First-principles data

At the PET-MAD-S 1.6 (machine-learned potential) level, CdSiMoO₆ (space group No. 149) shows an elastic constant C44 of 36.58 GPa, a Poisson's ratio from the Hill-averaged bulk and shear moduli of 0.332, a polycrystalline P-wave velocity of 6.360 km/s, a transverse elastic wave velocity in the polycrystal of 3.187 km/s and a θ_D^el of 476.0 K.
At the PET-OMAD-S (machine-learned potential) level, TaNb2C3 (space group I4/mmm) shows an elastic constant C44 of 111.5 GPa, a Poisson's ratio from the Hill-averaged bulk and shear moduli of 0.282, a polycrystalline P-wave velocity of 6.901 km/s, a transverse elastic wave velocity in the polycrystal of 3.804 km/s and a θ_D^el of 567.5 K.
At the SevenNet-l3i5 (machine-learned potential) level, ordered Ga₀.₅InAl₀.₅O₃ (space group No. 146) shows an elastic constant C44 of 70.18 GPa, a Poisson's ratio from the Hill-averaged bulk and shear moduli of 0.313, a polycrystalline P-wave velocity of 6.730 km/s, a transverse elastic wave velocity in the polycrystal of 3.514 km/s and a θ_D^el of 522.9 K.
According to PET-OMat-S (machine-learned potential), ZnSiN₂ (space group No. 156) has an elastic constant C44 of 72.76 GPa.
According to SevenNet-0 (machine-learned potential), ordered MnHf₀.₅Ti₀.₅O₃ (space group No. 146) has an elastic constant C44 of 37.21 GPa, a Poisson's ratio from the Hill-averaged bulk and shear moduli of 0.351, a polycrystalline P-wave velocity of 5.827 km/s, a transverse elastic wave velocity in the polycrystal of 2.792 km/s and a θ_D^el of 409.5 K.
At the Stillinger-Weber (force field) level, ordered Hg₀.₅Zn₀.₅S (space group No. 186) shows an elastic constant C44 of 23.22 GPa, a Poisson's ratio from the Hill-averaged bulk and shear moduli of 0.353, a polycrystalline P-wave velocity of 4.500 km/s, a transverse elastic wave velocity in the polycrystal of 2.144 km/s and a θ_D^el of 255.0 K.
At the GGA-PBE level, Pd (space group No. 225) shows an elastic constant C44 of 64.56 GPa, a Poisson's ratio from the Hill-averaged bulk and shear moduli of 0.382, a polycrystalline P-wave velocity of 4.427 km/s, a transverse elastic wave velocity in the polycrystal of 1.933 km/s and a θ_D^el of 261.9 K. Measurements on Pd (Fm-3m) find a C44 of 71.2 GPa (0 K, low-temperature limit), a Poisson's ratio of 0.39 (polycrystal, 295 K), a longitudinal speed of sound of 4.68 km/s (polycrystal), a transverse speed of sound of 1900 m/s (fcc) and a Debye temperature of 270 K (resistivity, high-temperature value, from about a third of theta to theta).
According to SevenNet-l3i5 (machine-learned potential), Ga₃PAsSb (space group No. 156) has an elastic constant C44 of 26.35 GPa.
At the Tersoff (force field) level, Ge9Si (space group R3m) shows an elastic constant C44 of 53.15 GPa, a Poisson's ratio from the Hill-averaged bulk and shear moduli of 0.202, an empirical Vickers hardness estimate of 8.731 GPa, a polycrystalline P-wave velocity of 5.529 km/s, a transverse elastic wave velocity in the polycrystal of 3.378 km/s and a θ_D^el of 394.3 K.
At the r²SCAN level, delta-TiN shows an elastic constant C44 of 176.6 GPa, a Poisson's ratio from the Hill-averaged bulk and shear moduli of 0.226, a polycrystalline P-wave velocity of 10.21 km/s, a transverse elastic wave velocity in the polycrystal of 6.075 km/s and a θ_D^el of 944.7 K. Experiment gives it a C44 of 163 GPa (cubic), a Poisson's ratio of 0.19 (polycrystal, 298 K), a longitudinal speed of sound of 9.4 km/s (Brillouin scattering), a transverse speed of sound of 5.72 km/s (Brillouin scattering) and a Debye temperature of 636 K (B1, calorimetric, computed per mole of metal atoms, not per mole of all atoms, low-temperature specific heat).
At the SevenNet-0 (machine-learned potential) level, ordered Ge₁.₅Si₁.₅N₄ (space group No. 166) shows an elastic constant C44 of 133.8 GPa.
At the MACE-MPA-0 (machine-learned potential) level, NbVN₂ (space group No. 150) shows an elastic constant C44 of 71.17 GPa.
At the MACE-MPA-0 (machine-learned potential) level, Sc₂ZnGeO₆ (space group No. 187) shows an elastic constant C44 of 62.56 GPa, a Poisson's ratio from the Hill-averaged bulk and shear moduli of 0.358, a polycrystalline P-wave velocity of 6.433 km/s, a transverse elastic wave velocity in the polycrystal of 3.026 km/s and a θ_D^el of 446.5 K.
At the GGA-PBEsol level, ZnGeN2 (space group R3m) shows an elastic constant C44 of 70.56 GPa, a Poisson's ratio from the Hill-averaged bulk and shear moduli of 0.290, a polycrystalline P-wave velocity of 6.697 km/s, a transverse elastic wave velocity in the polycrystal of 3.642 km/s and a θ_D^el of 535.5 K.
At the MACE-MPA-0 (machine-learned potential) level, Pd₆PtFe (space group No. 123) shows an elastic constant C44 of 96.65 GPa.
According to MACE-MPA-0 (machine-learned potential), ordered Sn₀.₁Si₀.₉ (space group No. 160) has an elastic constant C44 of 33.68 GPa, a Poisson's ratio from the Hill-averaged bulk and shear moduli of 0.286, an empirical Vickers hardness estimate of 5.970 GPa, a polycrystalline P-wave velocity of 6.839 km/s, a transverse elastic wave velocity in the polycrystal of 3.741 km/s and a θ_D^el of 444.4 K.